DFT results

We ran HSEsol on smirnite (Bi2O5Te) and found that its calculated VBM–CBM gap is 3.22 eV. When it is measured, the band gap is 3.21 eV.

When Hf14ZrWO32 (P1) is calculated with HSE06, the calculated VBM–CBM gap is 2.68 eV.

We ran HSE06 on FeGaMgO4 (Imma) and found that its calculated VBM–CBM gap is 3.64 eV.

We ran r2SCAN on Li3Ir2Al3 (R3m) and found that its calculated VBM–CBM gap is 0.00 eV.